Computed values

ordered Sc0.5Ga0.5N in C2/m, No. 12 was studied in DFT (PBE), where its ε∞ (isotropic average) equals 9.786 and its direction-averaged n(0) equals 3.128.
Within DFT (PBEsol), a (100)-oriented Os1 S1 Sn1 surface in Pmn21, No. 31 (7.6 Å thick film) (remark: doubtful: the gap is so narrow that the bands may be crossed or inverted) is found to have a theoretical bandgap energy of 0.0 eV.
Within r2SCAN meta-GGA, a (001)-oriented fcc indium metal surface (14.4 Å thick film) is found to have a workfunction of 4.0 eV. When In (I4/mmm) is measured, the work function is 4.09 eV (polycrystal, photoelectric effect).
ordered Zr0.5Ti0.5GeSi in F222, No. 22 was studied in PET-OMat-S (machine-learned potential), where its VRH shear modulus G equals 81.71 GPa and its polycrystalline Young's modulus (Hill) equals 198.6 GPa.
A neutral Nb vacancy (V_Nb) in a sheet of niobium(IV) selenide (NbSe2) (in-plane biaxial strain ε = +2.4%, 36-atom cell, Nb-rich limit) was studied in DFT (PBEsol), where its formation enthalpy equals 5.2 eV.
CoAg in R-3m was studied in r2SCAN meta-GGA, where its total magnetic moment per atom equals 0.9 μB/atom.
Within DFT (PBE), the (001) surface of rock-salt TiN in Fm-3m (4.2 Å film) is found to have a workfunction of 2.6 eV. As measured, TiN (Fm-3m) has a work function of 3.75 eV.
Within DFT (PBE), Ba substituting for K in KO3Cl phase II in R3m (1 in 7) (remark: doubtful: it includes the strain energy of another functional's geometry) is found to have a ΔE_sub of 0.2 eV.
B1 Ba1 Cu1 La1 O5 in P4bm, No. 100 was studied in DFT (PBEsol), where its lattice parameter along the a axis equals 5.517 angstrom, its c equals 7.500 angstrom, its calculated density equals 6.265 g/cm³, its average nearest-neighbor distance equals 1.852 angstrom and its mean nearest-neighbour (NN) distance of barium for a coordination number of 8 equals 2.831 angstrom. As measured, it has a = 5.574, c = 7.505 Å (diffraction).
Within DFT (PBEsol), a (11-20)-oriented ordered CdS0.5Se0.5 surface in R3m, No. 160 (6.3 Å thick film) is found to have an average nearest-neighbor distance of 2.500 angstrom, a z_max − z_min of the slab's atomic positions of 4.665 angstrom and a shortest interatomic contact of 2.447 angstrom.
Within SevenNet-0 (machine-learned potential), ordered In0.6Al0.4P in Imm2, No. 44 is found to have a ΔEf of -0.4 eV/atom.
A (110) film of MgZnO2 (about 8 Å thick ({100} on the underlying cubic axes)) was studied in WC, where its ionization potential equals 4.6 eV.
Within SevenNet-l3i5 (machine-learned potential), a (11-20)-oriented ordered In0.4Ga0.4Al0.2As surface in R3m, No. 160 (8.4 Å thick film) is found to have a γ_surf of 0.5 J/m^2.
Within PBE+D3(BJ), a two-dimensional structure of Pt1 S4 Sn1 in P2/m, No. 10 (2L) is found to have an electron affinity (EA) of 4.9 eV.
a (101)-oriented Au1 Pt1 surface in P4/mmm, No. 123 (6.4 Å thick film) was studied in DFT (PBEsol), where its electronic density of states near the Fermi level (within about 0.2 eV) equals 1.064 states/eV per atom.
Within RPBE+D3, a two-dimensional structure of silicon(IV) sulfide (SiS2) in P42/nmc, No. 137 (4L) is found to have an electron affinity (EA) of 4.0 eV.
Within DFT (PBEsol), a (11-20)-oriented ordered Hg0.8Zn0.2Se0.2Te0.8 surface in R3m, No. 160 (9.0 Å thick film) is found to have an average nearest-neighbor distance of 2.666 angstrom, a z_max − z_min of the slab's atomic positions of 7.554 angstrom and a shortest interatomic contact of 2.583 angstrom.
Within SevenNet-l3i5+D3(BJ) (machine-learned potential), substitutional Sb on the Te site (Sb_Te) (site 2 of 3) in ordered WSe1.25Te0.75 in P3m1, No. 156 (1/9 substitution) is found to have a ΔE_sub of 0.4 eV.
Nb3 V1 in Pmma, No. 51 was studied in DFT (PBE), where its electronic density of states near the Fermi level (within about 0.2 eV) equals 1.422 states/eV per atom.
Within DFT (PBEsol), ordered W0.5Mo0.5Se0.5Te1.5 in Pm, No. 6 (remark: doubtful: it includes the strain energy of another functional's geometry) is found to have a ΔEf of -0.3 eV/atom.
Within DFT (PBEsol), ordered KNaSi0.25Ge0.75As2 in C2, No. 5 (remark: doubtful) is found to have a CBM effective mass of 0.14 m₀.
Within r2SCAN meta-GGA, Mg2Zn3O5 in I-4m2 (remark: doubtful: it includes the strain energy of another functional's geometry) is found to have a ΔEf of -2.2 eV/atom.
Within DFT (PBE), substitutional In on the Sn site (In_Sn) in ordered Sn0.125Ge0.25Si0.625 in R3m, No. 160 (1/4 substitution) is found to have a lattice parameter along the a axis of 4.003 angstrom, a c of 39.75 angstrom, an average bond length at the dopant site (4 nearest neighbors) of 2.551 angstrom and a relative change in volume per atom of -0.264 %.
Within r2SCAN meta-GGA, In2MnFeO6 in P-6m2 (remark: not the ground state) is found to have an electronic density of states near the Fermi level (within about 0.4 eV) of 0.079 states/eV per atom, a degree of spin polarisation around EF of -30.06 % and a largest atomic spin magnetic moment of 3.816 μ_B.